Computed values

Formula & Symmetry & System & Method & Remark & Result & measured \\
\hline
ScAl$_{3}$O$_{6}$ & R3, rhombohedral & ε$_{biax}$ = -1.5% in the (0001) plane & rigid-ion Morse (force field) & - & strain energy per atom 7.017 meV atom⁻¹; mean in-plane stress (negative in compression) -8.276 GPa & - \\
Hg$_{3}$Se$_{2}$Te & Imm2, orthorhombic & - & PBEsol & - & volume 30.8 Å³/atom & - \\
GeSi$_{3}$O$_{8}$ & Cmmm, orthorhombic & ε$_{biax}$ = -1.6% in the (001) plane & PBEsol & - & unit cell dimension a 5.890 Å; b lattice parameter 5.937 Å; c-axis length 5.525 Å; crystallographic density D$_{x}$ 4.897 g/cm^3; ⟨d$_{NN}$⟩ 1.782 Å; minimum distance from Si to its nearest neighbors 1.766 Å & - \\
TaSn & P$\bar{3}$m1, trigonal & - & PBE & - & volume 24.8 Å³/atom & - \\
Li2Eu & Fd-3m & - & PET-OMat-S (machine-learned potential) & - & bulk modulus B$_{0}$ 16 GPa & - \\
Mn2CoNi & Pmmm & at 12 GPa & PW91 & - & magnetic moment 0.00 μB per atom & - \\
HfW$_{2}$VSi$_{4}$ & Pm, monoclinic & - & PBEsol & - & magnetic moment 0.07 μB per atom & - \\
CrWFe$_{2}$Ga$_{4}$Ge$_{4}$ & I$\bar{4}$2m, tetragonal & - & LDA & - & calculated E$_{gap}$ 0.00 eV & - \\
bismuth vanadate & P4/nbm, tetragonal & - & PBEsol & - & volume 12.5 Å³/atom & BiVO4 (Pbcn): volume 13.46 Å³/atom (diffraction) \\
TiSnS$_{4}$ & P$\bar{4}$m2, tetragonal & - & PBE & - & crystallographic density D$_{x}$ 3.908 g/cm^3; ⟨d$_{NN}$⟩ 2.449 Å; unit cell dimension a 4.253 Å; c-axis length 6.925 Å; average Ti-site bond length (4 nearest neighbors) 2.376 Å & - \\
tin monoxide & - & free-standing 2D crystal, +1.6% in-plane uniaxial strain perpendicular to the shortest lattice vector & PET-OMat-S (machine-learned potential) & - & strain energy per atom -0.021 meV atom⁻¹; uniaxial stress (tension positive) 0.023 N/m & - \\
cubic PbTiO3 & Pm-3m & - & vdW-DF-C09 & - & harmonic average of the effective mass of holes over crystal directions 0.423 m_0 & - \\
CoNiCuAl & F$\bar{4}$3m, cubic & - & RPBE & not the ground state & volume 12.1 Å³/atom & - \\
GaBNP & P3m1, trigonal & - & r2SCAN & - & volume 11.9 Å³/atom & - \\
HfTaNbN$_{3}$ & P2$_{1}$/m, monoclinic & ε_[100] = -1.6%, uniaxial & PBEsol & - & distance from tantalum to the furthest atom in its first coordination sphere 2.233 Å; average transverse strain 0.488 % & - \\
Ga$_{2}$SeS & P$\bar{6}$m2, hexagonal & - & PBE+D3(BJ) & - & Hill shear modulus 20.63 GPa; Young's modulus (Voigt–Reuss–Hill average) 51.38 GPa; elastic modulus C$_{11}$ 101.2 GPa; elastic modulus C$_{12}$ 25.86 GPa; elastic modulus C$_{13}$ 10.22 GPa & - \\
AgH4SbO4 & P2/m & - & PBE+D3(BJ) & - & enthalpy of formation -0.81 eV per atom & - \\
cadmium telluride & - & - & PBE & - & bulk modulus B$_{0}$ 35 GPa & bulk modulus 42.4 GPa \\
YSc$_{2}$InN$_{4}$ & P2/m, monoclinic & ε$_{biax}$ = +3.6% in the (001) plane & PET-OMAD-S (machine-learned potential) & - & volume 12.9 Å³/atom & - \\
HfMoN$_{2}$ & P3m1, trigonal & - & PBEsol & - & enthalpy of formation -1.06 eV per atom & - \\
LuBiAl$_{2}$O$_{6}$ & P4/mmm, tetragonal & - & PBEsol & - & enthalpy of formation -2.68 eV per atom & - \\
LiBiCl$_{4}$ & - & free-standing 2D crystal, biaxial strain ε$_{∥}$ = -1.5% & PBE & - & EA 4.57 eV & - \\
ZnInAlO4 & Imma & -1.5% uniaxial strain along [010] & HSE03 & - & calculated E$_{gap}$ 3.69 eV & - \\
Mg$_{2}$GeSiN$_{4}$ & P2$_{1}$, monoclinic & - & PET-OMAD-S (machine-learned potential) & without LO-TO splitting & maximum zone-center phonon frequency (no LO-TO splitting) 885 cm^-1 & - \\